DFT results

* C2CuP3 (Cmcm, no. 63): HSE06+D3(BJ) (remark: doubtful: it relaxed to a cell whose proportions differ from the given one's by over 8%) volume per atom 14.5 Å^3/atom
* AgRb3Te (P63/m, no. 176): HSE12s volume per atom 45.9 Å^3/atom
* LaCoIn5 (P4/mmm): r2SCAN volume per atom 23.4 Å^3/atom
* Mg6O8Ti (Fm-3m, no. 225), +0.75% [001] uniaxial strain: r2SCAN+rVV10 volume per atom 9.9 Å^3/atom
* BGeTa2 (P63/mmc, no. 194): LDA volume per atom 14.1 Å^3/atom
* aluminum selenide (Al2Se3) (I41md, no. 109): r2SCAN+SOC volume per atom 27.9 Å^3/atom [experimental value: Al2Se3 (Cc): volume 24.63 Å³/atom (diffraction)]
* InAl3Sb4 (Cm): PBEsol volume per atom 30.4 Å^3/atom
* BaBiFMg (P4/nmm, no. 129), (001)-plane biaxial strain: +2%: PET-MAD-S 1.6 (machine-learned potential) volume per atom 27.4 Å^3/atom
* RbScS2 (P-3m1): PBEsol volume per atom 23.7 Å^3/atom [experimental value: RbScS2 (R-3m): volume 23.98 Å³/atom (293 K, diffraction)]
* Y2O2Se (I4/mmm): mBEEF volume per atom 17.8 Å^3/atom
* SnGe4Si7 (P3m1): AM05+SOC volume per atom 22.1 Å^3/atom
* Al2As5In4N (Pm, no. 6): HSE06 volume per atom 24.0 Å^3/atom
* InW3 (Pm-3n, no. 223): LDA volume per atom 16.1 Å^3/atom
* InPbSb (P3m1): PBEsol volume per atom 29.8 Å^3/atom
* Al2Cu5Zn (Cmmm, no. 65): r2SCAN volume per atom 12.4 Å^3/atom
* Hf3OTa (Pm-3m, no. 221): WC volume per atom 17.2 Å^3/atom